compound, space group, system, method, remark, result, measured
YAl3N4, Cm, -, DFT (r2SCAN), -, ionisation energy of a hydrogen-like donor 42.3 meV; aB* of a hydrogen-like donor 16.5 Å; static dielectric constant for point-charge screening 10.3, -
BaW2O6, Cmcm, -, hybrid DFT (HSE06), -, ΔEf -2.35 eV per atom, -
CuAl2-type iron distannide, -, -, BEEF-vdW, -, volume 19.6 A^3/atom, volume 18.97 Å³/atom (diffraction)
V4GaSnC2, P-6m2, -, DFT (r2SCAN), -, volume 12.6 A^3/atom, -
Tl2ErCl5 (110) surface, Pnma, -, r²SCAN+rVV10, -, E_surf 0.29 J m⁻², -
Sr16GeSi7O32, P1, -, r²SCAN0, -, volume 13.9 A^3/atom, -
Hf3ZrO8, P-1, -, G0W0 from r²SCAN, -, "theoretical minimum direct gap minus fundamental gap from G0W0, excluding exciton binding 0.07 eV", -
Cs3K (10-13) surface, P63/mmc, -, r²SCAN+rVV10, -, E_surf 0.11 J m⁻², -
Ho3AlC3 (101) surface, Pmma, -, r²SCAN+D4, perhaps lowered by a distortion, E_surf 1.41 J m⁻², -
monoclinic silicon monoarsenide, -, -, DFT (r2SCAN), -, net magnetization 0.00 Bohr magnetons per atom, -
SrPt3Cu2, P6/mmm, -, r²SCAN+rVV10, -, degree of elongation of the equilibrium particle shape 1.08; flatness of the Wulff polyhedron 1; relative area of the most exposed facet family in the Wulff construction 23 %; average surface energy of the equilibrium crystal shape 1.846 J m⁻²; 5 nm particle formation energy -0.317 eV per atom; ECS sphericity 0.98, -
Mg40Zn7GeN32, Imm2, -, DFT (r2SCAN), -, net magnetization 0.00 Bohr magnetons per atom, -
β-lead monoxide, -, substitutional lithium impurity at the lead site, "r²SCAN+rVV10, against HSE06's band edges", -, "donor ionization energy 2.57 eV; acceptor transition level relative to the valence band maximum 0.46 eV; min(ET − EV, EC − ET) for the deepest defect level 0.46 eV; photon energy ħω_max at the maximum of the defect emission band 1.80 eV; classical capture barrier 1.17 eV", -
Ag8Hg3RhGe4Te8S8, P1, -, DFT (r2SCAN), -, bulk modulus B 47 GPa, -
double perovskite barium lutetium tantalate, -, -, hybrid DFT (HSE06), -, volume 14.7 A^3/atom, -
Zr5CuBi3, P63/mcm, -, r²SCAN+rVV10, -, volume 21.6 A^3/atom, "volume 22.81 Å³/atom (293 K, diffraction)"
calcium metagermanate wollastonite, -, -, hybrid DFT (HSE06), -, theoretical minimum direct energy gap 5.51 eV, -
SrTm2S4 (100) surface, Pnma, -, DFT (r2SCAN), 4f levels left out, ionization potential (IP) 5.10 eV, -
SrV4O9, P4/n, -, hybrid DFT (HSE06), -, theoretical band gap 4.02 eV, -
LiCaMgSiN3, C2/m, -, r²SCAN+rVV10, -, ρ_calc 2.92 g/cm³; energy relative to the most stable decomposition products 5 meV per atom; E_coh 4.80 eV per atom, -
SrMn2As2, I4/mmm, -, DFT (r2SCAN), -, max. atomic moment 3.88 μB; μ0M 0.00 T; energy by which FM order is favored over the best competing order -445 meV per magnetic atom, "SrMn2As2 (trigonal CaAl2Si2-type, P-3m1): ordered moment 3.6 μB (for Mn, neutron diffraction)"
RbErTe2, R-3m, -, DFT (r2SCAN), -, high-frequency dielectric constant ε∞ (r2SCAN) 5.86, -
CaF2-type PtGa2, -, -, DFT (r2SCAN), -, bulk modulus B 135 GPa, -
Ca12OsV7O32, P1, -, DFT (r2SCAN), -, volume 12.7 A^3/atom, -
LaAs2P3, P21/m, -, r²SCAN+rVV10, -, volume 21.9 A^3/atom, -
Hf(CN2)2 (hafnium carbodiimide), Pbcn, substitutional nickel impurity at the hafnium site, "the study of a defect (r²SCAN, along one configuration coordinate)", -, full width at half height of the defect luminescence band at 300 K 0.65 eV; HR factor of the defect 10.2, -
Li3FeN2 (lithium nitridoferrate(III)), Ibam, -, DFT (r2SCAN), -, max. atomic moment 2.97 μB; μ0M 0.00 T; energy by which FM order is favored over the best competing order -741 meV per magnetic atom, -
Ce2Co12Ge7, P-6, -, DFT (r2SCAN), -, volume 13.7 A^3/atom, -
Mn10Sn3Ge3, P-62m, -, DFT (r2SCAN), -, ρ_calc 7.27 g/cm³; energy relative to the most stable decomposition products 100 meV per atom; E_coh 3.39 eV per atom; electronic DOS g(EF) 0.58 per eV per atom, -
beta-CsBiS2, -, neutral sulfur vacancy, r²SCAN+rVV10, -, change in total cell magnetization due to one vacancy 0.00 μB, -
TaIr2Zn, I4/mmm, (213) surface, DFT (r2SCAN), -, E_vac − EF 4.74 eV, -
PrZnSbO, P4/nmm, -, DFT (r2SCAN), 4f moments left out, net magnetization 0.00 Bohr magnetons per atom, -